DFT results

| formula | symmetry | system | functional | remark | result | observed |
|---|---|---|---|---|---|---|
| La2FeAlO6 | C2/m | +3% biaxial strain in the (001) plane | r²SCAN | - | magnetic moment 0.5 μB/atom | - |
| C14H8ClNO2 | P212121 | at 3 GPa | r2SCAN+D3(BJ) | - | lowest optical phonon at the zone centre (negative if imaginary) 31.73 cm⁻¹ | - |
| C$_{18}$H$_4$Cl$_4$As$_4$S$_4$ | P$\bar{1}$, #2 | -1.5% uniaxial strain parallel to [001] | HSE06+D3(BJ) | doubtful | hole mass (harmonic mean over directions) 2.307 m_e | - |
| TiTa2NbS8 | P2/m | - | r2SCAN+D3(BJ)-ATM | - | density of states within about 0.4 eV of the Fermi level 0.474 states/eV per atom | - |
| MgCdZn$_4$Te$_6$ | P3m1, #156 | - | SevenNet-l3i5 (machine-learned potential) | - | elastic constant C44 14.38 GPa; Poisson's ratio (Hill average) 0.318; longitudinal speed of sound in a polycrystal 3.491 km/s; transverse speed of sound in a polycrystal 1.802 km/s; elastic Debye temperature 190.2 K | - |
| delta-AuSn | P6$_3$/mmc, #194 | under biaxial strain of -1% in the (0001) plane | LDA (VWN) | - | density of states within about 0.2 eV of the Fermi level 0.329 states/eV per atom; mean Fermi velocity 11.61 10⁵ m/s | - |
| AuAg$_2$Te$_2$ | C2/m, #12 | under biaxial strain of +1.2% in the (010) plane | mBEEF | - | reflectance at 589 nm 51.66 %; refractive index at 589 nm 2.966; extinction coefficient at 589 nm 2.969; refractive index at 193 nm 1.254; extinction coefficient at 193 nm 1.753 | - |
| NbMoAl6 | P4/mmm | -4.5% uniaxial strain along [001] | HSEsol | - | volume 15 Å³/atom | - |
| HfVAg | P4/nmm, #129 | - | HSE | without LO-TO splitting | highest zone-center phonon 334 cm-1 | - |
| D03 Mn$_3$Ge | - | - | MN15-L | - | density of states within about 0.2 eV of the Fermi level 0.770 states/eV per atom; mean Fermi velocity 3.708 10⁵ m/s; spin polarisation near the Fermi level -43.89 %; largest spin moment on one atom 3.331 μB | Mn3Ge (hexagonal, breathing kagome, P63/mmc): ordered moment = 2.2 μB (for Mn, 10 K, polarized neutron diffraction) |
| ZrTe$_3$Se | Ama2, #40 | - | GGA-PBEsol | without LO-TO splitting | highest zone-center phonon 227 cm-1 | - |
| SrRu$_2$Ga$_5$ | Immm, #71 | strained +4.5% in shear between [010] and [100] | r²SCAN | - | mean distance to the nearest neighbour 2.555 Å; shortest distance from Sr to its first shell of neighbours 3.269 Å; longest distance from Sr to its first shell of neighbours 3.981 Å | - |
| InYAl$_2$N$_4$ | P3m1, #156 | under biaxial strain of -1.5% in the (0001) plane | GW (G0W0 from PBEsol) | - | calculated band gap 2.2 eV | - |
| SiO$_2$ | I4$_1$/amd, #141 | I41/amd before relaxation | GGA-PBEsol | without LO-TO splitting | highest zone-center phonon 1233 cm-1 | SiO2 (rutile (stishovite), P42/mnm): highest zone-centre phonon = 967 cm⁻¹ (Raman scattering) |
| LuIn3C3 | P63/mmc | - | r²SCAN | - | bulk modulus 124 GPa | - |
| CrPt$_2$ | Cmcm, #63 | - | r²SCAN | - | volume 15 Å³/atom | - |